Calculated properties

According to rVV10, hexagonal MnPtGa (space group P63/mmc) has a cell length a of 4.379 Å and a length of lattice vector c of 5.565 Å. Experimentally, it has a = 4.331, c = 5.574 Å (300 K, neutron powder diffraction).
According to DFT-HSE06, B19 TiPt (space group Pmma) has a cell length a of 4.590 Å, a unit cell dimension b of 2.757 Å and a length of lattice vector c of 4.856 Å. In experiments on it, a = 4.55 Å (powder, X-ray diffraction, on the paper's own axes).
At the DFT-HSE06 level, iron(II) bromide (space group P3̄m1) (on the r2SCAN+D3 structure) (remark: D3 may have made this false; on the structure from r²SCAN+D3, of the electrons alone, at long wavelengths) shows an index of refraction (n) of 1.99 and a refractive index anisotropy (Δn) of 0.214.
At the DFT-PBEsol level, KV4O10 (space group Cmcm) shows an atomic volume of 13.1 A^3/atom. In experiments on KV4O10 (Cmcm), the volume is 13.26 Å³/atom (diffraction).
At the rev-vdW-DF2 level, CsCl-type HfCo shows a cell length a of 3.124 Å. In experiments on it, a = 3.165 Å (primitive cubic, powder, mechanically alloyed).
At the DD-r²SCANH with spin-orbit coupling level, wurtzite zinc sulfide (on the r2SCAN structure) shows a calculated Eg of 4.00 eV. Measurements on it find a band gap of 3.89 eV (2H).
According to DFT (LDA), EuPd₂Si₂ (space group I4/mmm) has a cell length a of 4.124 Å and a length of lattice vector c of 9.877 Å. Experiment gives it a = 4.24, c = 9.863 Å (300 K, powder X-ray diffraction).
According to r²SCAN with its own U and V, nickel phosphorus trisulfide (space group C2/m) (on the r2SCAN+rVV10 structure) has a spin moment at the Ni site of 1.64 μB. Measurements on NiPS3 (C2/m) find an ordered moment of 1.05 μB (for Ni, by neutron diffraction).
According to DFT (LDA), alabandite (manganese sulfide) has a formation energy from the elements of -0.30 eV/atom. When it is measured, the formation enthalpy is -214 kJ/mol (298 K, thermochemical tables).
According to AM05, α-titanium has a B0 of 118 GPa. Experiment gives it a bulk modulus of 105.1 GPa (isothermal).
According to optB86b-vdW, triniobium octabromide (space group R3̄m) (remark: without LO-TO splitting) has a highest-frequency Γ mode without LO–TO splitting of 303 cm-1. In the lab, it shows a highest zone-centre phonon of 310 cm⁻¹ (300 K, polarized Raman scattering).
At the r²SCAN, at 300 K with vibrations level, orthorhombic aluminum tungstate shows an atomic volume of 15.5 A^3/atom.
According to B3LYP, TbPO4 (space group I41/amd) has a formation energy from the elements of -3.26 eV/atom. As measured, it has a formation enthalpy of -1969 kJ/mol (powder, 298.15 K, oxide-melt solution calorimetry).
According to r²SCAN0, Ba₉SrTi₁₀O₃₀ (space group P4) (remark: of the electrons alone, at long wavelengths) has an index of refraction (n) of 2.18 and a refractive index anisotropy (Δn) of 0.0890.
At the revPBE level, alpha-copper(I) azide shows a formation energy from the elements of 0.65 eV/atom. Experimentally, it has a formation enthalpy of 281.3 kJ/mol (thermochemical measurement).
At the BLYP level, Cr3C2 (space group Pnma) shows a cell length a of 5.563 Å, a unit cell dimension b of 2.826 Å and a length of lattice vector c of 11.577 Å. In experiments on it, a = 5.54, b = 2.833, c = 11.494 Å (diffraction, on the paper's own axes).
According to RPA, lithium metasilicate (space group Cmc2₁) (on the r2SCAN structure) has an atomisation energy per atom of 5.24 eV/atom.
At the vdW-DF3-opt2 level, Heusler Ru2MnGa (space group Fm-3m) shows a spin moment at the Mn site of 2.52 μB.
At the revPBE+D3 level, celestine (SrSO4) (space group Pnma) shows a cell length a of 8.384 Å, a unit cell dimension b of 5.415 Å and a length of lattice vector c of 6.931 Å. In the lab, it shows a = 8.36 Å (synchrotron powder XRD, on the paper's own axes).
At the DFT (LDA) level, epsilon-Cu3Sn (space group Cmcm) shows a formation energy from the elements of 0.00 eV/atom. Experimentally, Cu3Sn (ε) has a formation enthalpy of -33 kJ/mol (298 K).
According to DFT-r2SCAN, potassium chromate (space group Pnma) (on the r2SCAN+D4 structure) has an electronic dielectric constant of 2.72.
At the HSEsol, Reuss's bound, as under hydrostatic pressure level, strontianite (SrCO3) (space group Pnma) shows a B0 of 63 GPa. Experimentally, it has a bulk modulus of 58 GPa (strontianite, isothermal, pressure derivative assumed 4, DAC compression).
At the vdW-DF-cx, Reuss's bound, as under hydrostatic pressure level, rhombohedral BiFeO3 (space group R3c) shows a B0 of 112 GPa. In the lab, it shows a bulk modulus of 100 GPa (powder, synchrotron XRD in a diamond anvil cell at room temperature).
At the PBE0 level, spinel zinc chromite shows a shear modulus of a randomly oriented polycrystal of 84.3 GPa, a polycrystalline elastic modulus E of 222 GPa, an isotropic Poisson's ratio of 0.316, an elastic tensor component C11 of 289 GPa, an elastic tensor component C12 of 158 GPa and an elastic tensor component C13 of 158 GPa.